First-principles data

Crystal & Symmetry & Case & expt. & Theory & Remark & Result \\
\hline
TaCo$_4$Cu & F-43m, no. 216 & - & - & r2SCAN meta-GGA & - & DOS within ~0.4 eV of E$_F$ 0.935 states/eV per atom; spin polarization ratio near the Fermi energy -51.17 %; maximum atom-resolved spin moment 1.668 μB \\
HfNiP(11-20) surface & P6$_3$/mmc, no. 194 & slab thickness = 7.4 Å & - & r2SCAN meta-GGA & - & computed band gap 0.0 eV \\
W2Rh9Zn & P4/mmm & Pd substituting for Rh (site 4 of 4), 11.1% Pd & - & r2SCAN+SOC & - & DOS within ~0.4 eV of E$_F$ 0.729 states/eV per atom \\
orthorhombic antiperovskite Sr$_3$SiO & - & substitutional arsenic on the silicon site (As$_{\mathrm{Si}}$), 1 of 8 replaced & Sr3SiO (Pnma): optical gap 0.84 eV (from a Tauc plot for a direct gap, at room temperature, by diffuse reflectance, on a pressed powder) & DFT (PBEsol) & - & computed largest gap near E$_F$ 0.276 eV; computed HOMO-LUMO energy gap ΔE$_{HL}$ 0.000 eV \\
CrIr2Rh & Ama2 & (100) surface, 8.5 Å film & - & MS-B86bl & - & computed band gap 0.0 eV \\
FeCo$_5$Ni$_6$ & Immm, no. 71 & - & - & r2SCAN meta-GGA & - & mean atomic volume 11 Å³ per atom \\
Cs$_3$ReO$_4$ & Imm2, no. 44 & substitutional arsenic on the oxygen site (As$_{\mathrm{O}}$) (5-fold site), 6.25% As doping & - & DFT (PBEsol) & - & a-axis lattice constant 6.528 angstrom; cell length b 9.528 angstrom; cell length c 6.723 angstrom; mean dopant–nearest-neighbour distance 2.323 angstrom; volumetric strain based on volume per atom 7.782 % \\
Ni$_4$Ag$_3$In$_3$ & P-3m1, no. 164 & neutral interstitial nickel (Ni$_{\mathrm{i}}$), 30-atom supercell, referenced to the pure elements & - & HSE06 hybrid DFT & doubtful: it includes the strain energy of another functional's geometry & formation energy E$_f$ -0.4 eV \\